First-principles data

With revPBE, we obtain for CoPtNi2Al4 in No. 139 a net magnetization of 0.13 μB/atom. With DFT (PBE), we obtain for a 2D sheet of NiClI (ε_biax = -1.2% in plane) (remark: doubtful) a net magnetization of 0.65 μB/atom. Calculations on hexagonal Ce3Al with DFT (PBE) yield a net magnetization of 0.38 μB/atom. With DFT (PBE), we obtain for Mo4GaSe8 in No. 216 (ε_biax = -0.8% in the (001) plane) (remark: doubtful: the smearing may have much effect on the result) a net magnetization of 0.08 μB/atom. With DFT (PBE), we obtain for LaTiFe4Si4 in C2/m (-1.5% uniaxial strain along [010]) (remark: doubtful) a net magnetization of 0.08 μB/atom. Calculations on Y2MnNiO6 in No. 187 with DFT (r2SCAN) yield a net magnetization of 0.42 μB/atom. As measured, Y2MnNiO6 (P21/c) has a saturation moment per atom of 0.485 μB (polycrystal, magnetisation at 5 K and 5 T). With DFT (PBE), we obtain for WVSe2Te2 in No. 187 (in the WMoSe2Te2 lattice) a net magnetization of 0.13 μB/atom. With DFT-LDA, we obtain for VSSe in P3m1 (+0.8% biaxial strain in the (0001) plane) (remark: doubtful) a net magnetization of 0.00 μB/atom. Calculations on LiErSe2 in No. 166 (+2.4% (0001) biaxial strain, out-of-plane dimension fixed) with PBE+U yield a net magnetization of 0.75 μB/atom. With rVV10, we obtain for TiReTe4 in P-6m2 (at 3 GPa) a net magnetization of 0.05 μB/atom. Calculations on Sr2ZrRuO6 in No. 123 with DFT (PBEsol) (remark: doubtful) yield a net magnetization of 0.19 μB/atom. Calculations on MnFePtPd in No. 47 with DFT (PBE) (remark: not the ground state) yield a net magnetization of 1.81 μB/atom. Calculations on Fe2HfSi2 in No. 57 (-4.5% (100) biaxial strain, out-of-plane dimension fixed) with DFT (PBE) yield a net magnetization of 0.18 μB/atom. With PBE+U, we obtain for LiMnNbO4 in No. 95 a net magnetization of 0.00 μB/atom. Calculations on NaNiMn3O8 in No. 8 with PBE+U yield a net magnetization of 0.77 μB/atom. With DFT-LDA, we obtain for Fe2CoPt in No. 71 a net magnetization of 1.89 μB/atom. Calculations on CrTi2TaC4 in Cmmm (+2% uniaxial strain along [001], other dimensions held) with DFT (PBE) yield a net magnetization of 0.00 μB/atom. Calculations on Fe2Co3Ni3 in No. 115 with MS2 yield a net magnetization of 1.56 μB/atom. With PBEsol+U, we obtain for Ba2TiRuO6 in No. 38 (ε_biax = +1.5% in the (001) plane) (remark: doubtful) a net magnetization of 0.03 μB/atom. With PBE+SOC, we obtain for dhcp Co in P63/mmc a net magnetization of 1.59 μB/atom. When Co (phase not stated) is measured, the saturation moment per atom is 1.72 μB (at absolute zero). Calculations on FePt2Ni in Pmmm (+1.2% uniaxial strain along [001]) with DFT (PBE) yield a net magnetization of 1.07 μB/atom. Calculations on lead nickel tungstate (Pb2NiWO6) in No. 225 (uniaxial strain ∥ [001]: -2%) with DFT (r2SCAN) yield a net magnetization of 0.20 μB/atom. With DFT (PBE), we obtain for FeNiB in No. 69 a net magnetization of 0.56 μB/atom. Calculations on Pb2NbRuO6 in No. 123 (ε_biax = -2.25% in the (001) plane) with DFT (PBE) yield a net magnetization of 0.11 μB/atom. Calculations on CoTa2O6 in P42/mnm with PBE+U yield a net magnetization of 0.33 μB/atom. With DFT-LDA, we obtain for Mn3Co2Ni in No. 164 a net magnetization of 1.97 μB/atom. Calculations on Ba2MnNiO6 in No. 123 (uniaxial strain ∥ [110]: +1%) with revPBE yield a net magnetization of 0.40 μB/atom. With DFT (PBEsol), we obtain for Fe2NiB3 in No. 63 a net magnetization of 0.22 μB/atom. Calculations on Ir2NbMoO8 in No. 6 with DFT (PBEsol) (remark: doubtful: the run may have ended in a false, metastable or unconverged electronic or spin state) yield a net magnetization of 0.00 μB/atom. With DFT (r2SCAN), we obtain for Co3Cu2 in No. 164 (uniaxial strain ∥ [0001]: +3.6%) a net magnetization of 1.04 μB/atom. With DFT (PBE), we obtain for a sheet of VTe2 (on the lattice of CrTe2) a net magnetization of 0.38 μB/atom. Calculations on manganese(II) pyrophosphate (Mn2P2O7) in No. 14 (ε_biax = -1.6% in the (001) plane) with hybrid DFT (HSE06) (remark: not the ground state) yield a net magnetization of 0.91 μB/atom.